Simulation summary

HgMg2S3 [P3m1]
functional: HSE06
density: 4.024 g/cc
average nearest-neighbour interatomic distance: 2.468 Å
lattice parameter a: 4.073 Å
cell parameter along the c axis: 9.919 Å
Hg-site bond length averaged over the 4 nearest neighbours: 2.544 Å

monoclinic magnesium tin lead telluride MgSn$_{2}$PbTe$_{4}$ [P2/m], lattice parameters set to MgSn$_{2}$CdTe$_{4}$ values
functional: PBEsol
bulk modulus B: 59 GPa

tetragonal intermetallic TiCr$_{5}$Ga$_{2}$ [P$\bar{4}$m2]
functional: PET-OMat-S (machine-learned potential)
bulk modulus B: 151 GPa

monoclinic hafnium niobium boride Hf$_{2}$Nb$_{2}$B$_{3}$ [C2/m]
functional: PBEsol
DOS within ~0.2 eV of E$_{F}$: 0.477 states/eV per atom

monoclinic rubidium zinc iodide RbZn$_{2}$I$_{5}$ [C2]
functional: AM05
formation energy from the elements: -0.91 eV per atom

orthorhombic Pb$_{3}$STe$_{2}$ [Immm], +3% (010) biaxial strain, out-of-plane dimension fixed
functional: HSE06
calculated lowest direct bandgap: 1.003 eV
hole effective mass (harmonic mean over directions): 0.152 m_e
energy difference ΔE with respect to the unstrained lattice: 20.28 meV per atom
average of the two in-plane principal stresses (tension taken as positive): 3.171 GPa

monoclinic Fe$_{2}$Nb$_{2}$Sc$_{2}$SiGe$_{3}$ [Cm], (100)-plane biaxial strain: +0.75%
functional: PET-MAD-S 1.6 (machine-learned potential)
mean atomic volume: 16.0 A^3/atom

zinc-blende ZnSe [F-43m]
functional: mTASK
calculated lowest direct bandgap: 2.968 eV
experimental value: band gap 2.7 eV (bulk)

cubic PbSiO$_{4}$ [F$\bar{4}$3m]
functional: DSH
calculated bandgap energy: 5.94 eV

tetragonal C$_{8}$H$_{32}$N$_{4}$O$_{16}$P$_{4}$ [I$\bar{4}$], under an applied pressure of 2 GPa
functional: r2SCAN
effective mass of electrons: 1.12 m_e

trigonal rubidium lithium hafnium fluoride RbLiHfF$_{6}$ [P312]
functional: r2SCANh
calculated lowest direct bandgap: 9.292 eV

VW2Se4Te2 [P3m1]
functional: HSE06
remark: doubtful: it includes the strain energy of another functional's geometry
formation energy from the elements: -0.53 eV per atom

tetragonal intermetallic Fe$_{2}$Co$_{4}$AlIn [P4/nmm]
functional: SevenNet-l3i5 (machine-learned potential)
elastic tensor component C$_{44}$: 90.63 GPa
Hill-averaged Poisson ratio: 0.367
speed of sound (longitudinal, polycrystalline): 5.826 km/s
transverse elastic wave velocity in the polycrystal: 2.667 km/s
Debye temperature from elastic constants: 385.8 K

orthorhombic intermetallic CoInAl$_{2}$ [Cmcm]
functional: PBEsol
mean atomic volume: 15.7 A^3/atom

tetragonal Sc$_{4}$CP$_{2}$ [I4/mmm]
functional: PBEsol
DOS within ~0.2 eV of E$_{F}$: 0.824 states/eV per atom
G$_{VRH}$: 58.61 GPa
Young's modulus (Voigt–Reuss–Hill average): 148.6 GPa
elastic tensor component C$_{11}$: 229.2 GPa
elastic tensor component C$_{12}$: 15.49 GPa
elastic tensor component C$_{13}$: 58.41 GPa

trigonal hafnium titanium vanadium telluride HfTiVTe$_{6}$ [P3m1], (0001)-plane biaxial strain: -1.6%
functional: r2SCAN+D3(BJ)
net magnetization: 0.15 μ_B/atom

Mg5PbSSe5 [R3]
functional: PET-MAD-S 1.6 (machine-learned potential)
formation energy from the elements: -1.30 eV per atom

triclinic C$_{15}$Bi$_{2}$O$_{15}$W$_{3}$ [P$\bar{1}$]
functional: r2SCAN+rVV10
mean atomic volume: 16.7 A^3/atom
experimental value: volume 17.61 Å³/atom (diffraction)

ZrTiPd2Si2 [R3m]
functional: r2SCAN
effective mass of electrons: 0.96 m_e

tetragonal gallium aluminum selenide GaAlSe$_{2}$ [I4/mcm], +1.5% (001) biaxial strain, out-of-plane dimension fixed
functional: HSE06
calculated lowest direct bandgap: 0.780 eV
energy difference ΔE with respect to the unstrained lattice: 2.008 meV per atom
average of the two in-plane principal stresses (tension taken as positive): 0.926 GPa

Hf3Ni4Si4 [Immm]
functional: vdW-DF2
formation energy from the elements: -0.59 eV per atom

trigonal SnSiTe$_{3}$ [P$\bar{3}$1m]
functional: optB88-vdW
DOS within ~0.2 eV of E$_{F}$: 0.426 states/eV per atom

CrWN2 [Cm], -1.5% biaxial strain in the (001) plane
functional: PBEsol+DMFT
long-time d-shell moment in the paramagnet (maximum over sites): 2.062 μB
largest instantaneous d-shell moment m$_{inst}$: 2.612 μB

orthorhombic molybdenum trioxide (MoO$_{3}$) [Cmcm], under uniaxial strain of +0.5% in the [010] direction
functional: BEEF-vdW
remark: doubtful: it relaxed to a cell whose proportions differ from the given one's by over 8%
energy difference ΔE with respect to the unstrained lattice: -0.056 meV per atom
tension-positive uniaxial stress: 0.098 GPa